DFT results

With PBEsol0, we obtain for FrNa₄Br₅ [No. 71] a calculated band-gap energy of 5.36 eV.
Calculations on BaMgSn2Te4 [P2/m] with r2SCAN meta-GGA yield an average volume per atom of 34.2 Å³/atom.
With HSE06 hybrid DFT, we obtain for TiOsCoGa [No. 216] a longitudinal wave speed cL in a polycrystal of 6.043 km/s, a transverse elastic wave velocity in the polycrystal of 3.458 km/s and a Debye temperature from elastic constants of 484.8 K.
With r²SCAN+D3(BJ), we obtain for HfZrTiS₆ [No. 156] (remark: without LO-TO splitting) a top zone-centre optical mode of 369 cm⁻¹.
Calculations on LiNbSe₃ [No. 161] with r2SCAN meta-GGA yield a maximum zone-centre vibrational frequency of the computational cell of 310.0 cm⁻¹.
With r2SCAN meta-GGA, we obtain for Si₃C [No. 164] (remark: without LO-TO splitting) a top zone-centre optical mode of 737 cm⁻¹.
With r2SCAN meta-GGA, we obtain for ordered Mg₀.₅Hg₀.₅S [No. 160] (pressurized to 2 GPa) an average volume per atom of 23.5 Å³/atom.
Calculations on WO3 [P-421m] (-1.5% biaxial strain in the (100) plane) with HSE06 hybrid DFT yield a calculated minimum direct band gap of 2.800 eV, an energy relative to the unstrained structure of 0.503 meV/atom and an average in-plane stress (σxx + σyy)/2 (tensile > 0) of -1.129 GPa. Experiment gives unstrained WO3 (P21/c) a smallest direct gap of 3.5 eV (direct optical gap, photoelectrochemical).
Calculations on BaCa2Al [P4/mmm] (on the lattice of BaCa2Mg) with HISS+SOC (remark: doubtful) yield a DOS near EF (about ±0.2 eV) of 0.939 states/eV per atom.
With HSE06+BSE, we obtain for c-boron nitride ((110) biaxial strain, ε = +2.4%) a refractive index at 589 nm including excitonic effects of 2.261. Experiment gives unstrained BN (zincblende, F-43m) a refractive index of 2.117 (visible range).
With PET-OMat-S+D3(BJ) (machine-learned potential), we obtain for ordered AlSb₀.₂₅As₀.₇₅ [No. 215] an average volume per atom of 24.3 Å³/atom.
With HSE06 hybrid DFT, we obtain for CdSnSe₂ [No. 123] (remark: without LO-TO splitting) a top zone-centre optical mode of 118 cm⁻¹.
Calculations on Mg₂Y [No. 227] with SevenNet-l3i5 (machine-learned potential) yield an average volume per atom of 26.0 Å³/atom. Experimentally, Mg2Y (P63/mmc) has a volume of 25.65 Å³/atom (diffraction).
Calculations on NiAsS₄ [No. 12] with PBEsol+DMFT yield a maximum dynamically screened moment of a d shell in the paramagnetic state of 0.214 Bohr magnetons, a largest instantaneous d-electron local moment of 1.131 Bohr magnetons and a ratio of the quasiparticle effective mass to the band mass of 1.194.
Calculations on lithium niobite (LiNbO₂) ((101̄0) biaxial strain, ε = +2%) with SOGGA yield an average volume per atom of 9.6 Å³/atom. In the lab, unstrained LiNbO2 (P63/mmc) shows a volume of 9.66 Å³/atom (diffraction).
Calculations on CdAlAsO [Pca21] with DFT-LDA yield an average volume per atom of 18.3 Å³/atom.
Calculations on MgGa2SnN4 [Pmm2] with mBJ yield a me* of 0.22 mₑ.
With DFT-LDA, we obtain for arsenic monoselenide (AsSe) [No. 166] a DOS near EF (about ±0.4 eV) of 0.558 states/eV per atom.
Calculations on Sc₆RhP₂ [No. 189] with r2SCAN meta-GGA yield an average volume per atom of 19.2 Å³/atom.
Calculations on ordered CGe₀.₅Si₃.₅ [No. 160] with DFT (PBEsol) (remark: without LO-TO splitting) yield a top zone-centre optical mode of 716 cm⁻¹.
Calculations on Ge2Si [P-3m1] (+0.75% biaxial strain in the (0001) plane) with r²SCANh yield a calculated band-gap energy of 1.09 eV.
Calculations on PbGeTe₄ [No. 97] ((001)-plane biaxial strain: +1%, cell clamped out of plane) with HSE06 hybrid DFT yield a calculated band-gap energy of 0.00 eV.
With DFT (PBEsol), we obtain for CsSbTe₂ [No. 166] (remark: doubtful) a directionally averaged hole effective mass (harmonic mean) of 0.439 mₑ.
With HSE06 hybrid DFT, we obtain for vacancy-ordered double perovskite Cs2TeBr6 [Fm-3m] a calculated minimum direct band gap of 3.022 eV.